Calculated properties

| Crystal | Space group | Functional | Remark | Result | experiment |
|---|---|---|---|---|---|
| LiHf2TiN4 | I-4m2 | DFT (r2SCAN) | - | mean atomic volume 10.5 Å^3/atom | - |
| orthorhombic Bi2WO6 | #41 | DFT (r2SCAN) | without LO-TO splitting | highest optical phonon frequency at Γ 990 cm-1 | Bi2WO6 (orthorhombic Aurivillius, Pca21): highest zone-centre phonon 816 cm⁻¹ (powder, 300 K, Raman) |
| rhombohedral K3SeBr | #161 | r2SCAN+rVV10 | - | magnetic moment per atom 0.00 μB per atom | - |
| cubic Lu3ScBi4 | #221 | DFT (r2SCAN) | - | heat of formation -0.89 eV per atom | - |
| hexagonal CaTaN2 | #194 | r2SCAN+rVV10 | - | heat of formation -1.45 eV per atom | CaTaN2 (R-3m): formation enthalpy -643.7 kJ/mol (powder, high-temperature oxide melt drop solution calorimetry) |
| defect chalcopyrite ZnIn2Se4 | - | hybrid DFT (HSE06) | - | calculated band gap E_g 1.94 eV | band gap 1.82 eV (defect chalcopyrite, photoelectric) |
| Li2PtO2 | Immm | DFT-PBEsol | - | calculated band gap E_g 1.62 eV | - |
| hexagonal Na3Tl5Sb | #193 | r2SCAN, from the optical spectrum | - | ħω_p (Drude) 4.20 eV | - |